Computed values

TaNbO5 (P21/m), -4.5% biaxial strain in the (001) plane
functional: PET-MAD-S 1.6 (machine-learned potential)
average volume per atom: 13 Å3/atom

MgPtAs<sub>2</sub> (R3m)
functional: PET-MAD-S 1.6 (machine-learned potential)
average volume per atom: 24 Å3/atom

In<sub>2</sub>SbAs (P-4m2)
functional: r2SCAN
elastic constant C<sub>44</sub>: 31.92 GPa
isotropic Poisson ratio (VRH): 0.287
calculated Vickers hardness (empirical relation): 3.713 GPa
polycrystalline longitudinal elastic wave velocity v<sub>l</sub>: 3.849 km/s
transverse sound velocity v<sub>t</sub> of the polycrystalline aggregate: 2.102 km/s
θ<sub>D</sub> from elastic constants: 220.3 K

Li<sub>2</sub>Co<sub>3</sub>TaO<sub>8</sub> (R-3m), +1% uniaxial deformation along [0001]
functional: PBEsol
hole effective mass m<sub>h</sub>* harmonically averaged over directions: 2.528 m0
strain energy E<sub>s</sub>: 0.519 meV/atom
uniaxial stress (tension positive): 2.023 GPa

In3GaTe4 (I422), +3% biaxial strain in the (001) plane
functional: PBEsol
remark: doubtful: the gap is so narrow that the bands may be inverted
effective mass of electrons: 0.28 m0

tetragonal perovskite CsAgF<sub>3</sub>, +1.5% uniaxial deformation along [110]
functional: PBE
mean transverse strain ε<sub>trans</sub>: -0.897 %

GeSi<sub>3</sub> (P-4m2), ε<sub>biax</sub> = -3% in the (001) plane
functional: PBE
remark: without LO-TO splitting
highest optical phonon frequency at Γ: 494 cm^-1
experiment: Si0.75Ge0.25 (diamond-type random alloy, Fd-3m): highest zone-centre phonon 502 cm⁻¹ (film, 300 K, Raman scattering)

SnSi<sub>3</sub>O<sub>8</sub> (Pmm2)
functional: PBE
hole effective mass m<sub>h</sub>* harmonically averaged over directions: 1.391 m0
G<sub>Hill</sub>: 142.2 GPa
E<sub>VRH</sub>: 354.1 GPa
highest zone-center phonon frequency of the computed cell: 942.2 cm^-1
energy relative to the Immm ordering: 19.07 meV/atom

Zr<sub>2</sub>TaMoSi<sub>4</sub> (Pmm2)
functional: PBEsol
average volume per atom: 16 Å3/atom

Ga5AlN6 (Cm), +1.6% biaxial strain in the (010) plane
functional: HSE06@PBE
calculated band gap: 3.1 eV

Cd<sub>2</sub>Bi (P6<sub>3</sub>/mmc)
functional: r2SCAN
remark: doubtful: it includes the strain energy of another functional's geometry
energy per atom referenced to the P6/mmm structure: -23.54 meV/atom

TiIrO<sub>3</sub> (R3c)
functional: PET-OMat-S (machine-learned potential)
elastic constant C<sub>11</sub>: 214.8 GPa
elastic constant C<sub>12</sub>: 195.2 GPa
elastic constant C<sub>13</sub>: 214.2 GPa
elastic constant C<sub>33</sub>: 284.2 GPa
elastic constant C<sub>44</sub>: 4.14 GPa